DFT results

GLLB-SC run on Ge3Sc2Se3Te3 (C2/m), +1.6% uniaxial strain along [001], other dimensions held finished: calculated lowest direct bandgap = 1.062 eV
DFT (PBE) run on cadmium bromide, free-standing 2D crystal, in the CdCl2 lattice finished: ionization energy = 7.1 eV
DFT (LDA) run on PbHf4C3Ge2 (R3m), at 6 GPa finished: mean atomic volume = 18 Å³ per atom
PBE0@PBE run on Sn3Ge3N8 (R3) finished: calculated lowest direct bandgap = 2.497 eV
Tersoff (force field) run on alpha-quartz silica, under biaxial strain of +1% in the (0001) plane finished: strain energy = 0.887 meV atom⁻¹, mean in-plane normal stress in the tension-positive convention = 1.031 GPa
DFT (PBE) run on MgHg3Ti2Se8 (C2) finished: average distance from the Ti site to its 4 nearest neighbors = 2.421 Å
DFT (PBEsol) run on BaSr2Sn3O9 (P4/mmm), -0.8% biaxial strain in the (001) plane finished: relative change in the (001) interplanar spacing = 0.453 %
DFT (r2SCAN) run on La2YScO6 (P3m1) finished: mean atomic volume = 14 Å³ per atom
vdW-DF2 run on Zn2SSe (P-4m2) finished: lowest Γ-point phonon frequency excluding acoustic modes (imaginary reported as negative) = 68.84 cm-1
MACE-MPA-0 (machine-learned potential) run on Cs6OCl4 (R-3c) finished: E_form = -1.8 eV per atom
GFN1-xTB (tight binding) run on WMo3S8 (Pmm2), under biaxial strain of +1% in the (010) plane (remark: doubtful: it relaxed to a cell whose proportions differ from the given one's by over 8%) finished: calculated lowest direct bandgap = 1.137 eV
SevenNet-l3i5 (machine-learned potential) run on Cd (R-3m) finished: mean atomic volume = 23 Å³ per atom [lab value: Cd (P63/mmc): volume = 21.59 Å³/atom (diffraction)]
DFT (r2SCAN) run on NaMn7O7F (P3m1), +1.6% uniaxial strain along [0001] (remark: not the ground state) finished: total magnetic moment per atom = 2.2 Bohr magnetons per atom
DFT (r2SCAN) run on ZnGeAs2 (P-4m2) (remark: doubtful) finished: average DOS within approximately ±0.2 eV of the Fermi level = 0.028 states/eV per atom
SevenNet-l3i5 (machine-learned potential) run on CdSe (Fm-3m) finished: G_VRH = 27.13 GPa, E_Hill = 71.39 GPa, elastic modulus C11 = 102.6 GPa, elastic modulus C12 = 45.59 GPa, elastic modulus C44 = 26.23 GPa, Hill-averaged Poisson ratio = 0.316 [lab value: CdSe (P63mc): shear modulus = 15.3 GPa, Young's modulus = 42.17 GPa (polycrystal, 295 K, from pulse-echo speeds of sound), Poisson's ratio = 0.37]
optB88-vdW run on Y2GeSnO7 (Cm), under biaxial strain of -0.75% in the (010) plane (remark: doubtful) finished: harmonic mean of the directional hole effective masses = 2.362 mₑ